- LiBTe$_2$ [R3m]: r2SCAN meta-GGA density of states within about 0.2 eV of the Fermi level 0.220 states/eV per atom, mean Fermi velocity 3.105 10⁵ m/s
- HfTaNb$_2$N$_4$ [Pmm2], (001)-plane biaxial strain: -1.5%, cell clamped out of plane: DFT-LDA density of states within about 0.2 eV of the Fermi level 0.314 states/eV per atom, mean in-plane stress, positive in tension -13.37 GPa
- AuBSi [P63/mmc]: DFT (PBE) density of states within about 0.2 eV of the Fermi level 0.152 states/eV per atom
- MoIr [P-3m1]: DFT (PBE) density of states within about 0.2 eV of the Fermi level 0.982 states/eV per atom
- Au4PbSiP2As2 [Amm2]: DFT-LDA density of states within about 0.2 eV of the Fermi level 0.358 states/eV per atom
- GeSSe [P3m1], +1% strain applied along the [11-20] axis: DFT-LDA density of states within about 0.2 eV of the Fermi level 0.211 states/eV per atom, energy relative to the unstrained cell 0.626 meV/atom, uniaxial stress, positive in tension 0.995 GPa
- Li$_2$AuSn [F-43m], (111) biaxial strain, ε = +1.2%: DFT (PBEsol) density of states within about 0.2 eV of the Fermi level 0.255 states/eV per atom, mean Fermi velocity 10.43 10⁵ m/s, energy relative to the unstrained cell 1.993 meV/atom, mean in-plane stress, positive in tension 1.798 GPa
- CaPd$_2$ZrSn$_2$ [R3m]: DFT-LDA density of states within about 0.2 eV of the Fermi level 0.750 states/eV per atom
- MoCu [P4/mmm]: r2SCAN meta-GGA density of states within about 0.2 eV of the Fermi level 0.668 states/eV per atom, mean Fermi velocity 5.900 10⁵ m/s
- L10 NiFe [P4/mmm]: LAK density of states within about 0.2 eV of the Fermi level 0.582 states/eV per atom, mean Fermi velocity 5.297 10⁵ m/s, spin polarisation near the Fermi level -59.02 %, largest spin moment on one atom 3.006 μB; vs lab value: NiFe (alloy, Fm-3m): ordered moment 2.6 μB (for Fe, neutron diffuse scattering)
- HfZrTiN$_3$ [I4mm], (100) biaxial strain, ε = +2.25%: DFT (PBE) density of states within about 0.2 eV of the Fermi level 0.350 states/eV per atom
- Ni$_2$AlSb [P4mm], (100) biaxial strain, ε = +3%: DFT (PBE) density of states within about 0.2 eV of the Fermi level 0.390 states/eV per atom, mean Fermi velocity 4.987 10⁵ m/s, mean in-plane stress, positive in tension 2.014 GPa
- Nb$_3$Ta$_3$Al$_2$ [Pmm2], fixed Nb$_3$Mo$_3$Al$_2$ cell: DFT (PBEsol) density of states within about 0.2 eV of the Fermi level 1.325 states/eV per atom
- W$_2$MoGeSi$_5$ [Cm], (100)-plane biaxial strain: +3%, cell clamped out of plane: DFT (PBEsol) density of states within about 0.2 eV of the Fermi level 0.130 states/eV per atom, energy relative to the unstrained cell 40.24 meV/atom, mean in-plane stress, positive in tension 14.74 GPa
- HfCoGa [P-62m]: DFT-LDA density of states within about 0.2 eV of the Fermi level 0.673 states/eV per atom
- LaNiSi [I4$_1$md], (001) biaxial strain, ε = -1.5%: WC density of states within about 0.2 eV of the Fermi level 0.759 states/eV per atom, energy relative to the unstrained cell 4.580 meV/atom, mean in-plane stress, positive in tension -2.518 GPa
- Ge3SiC2 [P3m1]: DFT-LDA density of states within about 0.2 eV of the Fermi level 0.303 states/eV per atom
- ZrTi3N4 [Pm-3m]: DFT (PBEsol) density of states within about 0.2 eV of the Fermi level 0.425 states/eV per atom, shear modulus (Hill average) 185.4 GPa, Young's modulus (Hill average) 457.4 GPa, elastic constant C12 114.8 GPa, elastic constant C44 148.6 GPa, transverse speed of sound in a polycrystal 5.551 km/s
- KInOSe [Pmm2], -2.4% strain applied along the [100] axis: LAK density of states within about 0.2 eV of the Fermi level 0.093 states/eV per atom
- GeSiCSn [P3m1], +1.2% strain applied along the [0001] axis: PBE+D3(BJ) density of states within about 0.2 eV of the Fermi level 0.062 states/eV per atom, energy relative to the unstrained cell 1.967 meV/atom, uniaxial stress, positive in tension 2.650 GPa
- WTiO$_4$ [Cmmm]: DFT (PBE) density of states within about 0.2 eV of the Fermi level 0.588 states/eV per atom
- BaCuP [P63/mmc]: DFT-LDA density of states within about 0.2 eV of the Fermi level 0.168 states/eV per atom
- Fe3HgC [Pm-3m]: DFT (PBE) density of states within about 0.2 eV of the Fermi level 1.195 states/eV per atom, spin polarisation near the Fermi level -58.70 %, shear modulus (Hill average) 52.31 GPa, Young's modulus (Hill average) 141.7 GPa, elastic constant C11 244.2 GPa, elastic constant C12 120.5 GPa
- LiPtF$_6$ [R-3]: DFT (PBE) density of states within about 0.2 eV of the Fermi level 1.010 states/eV per atom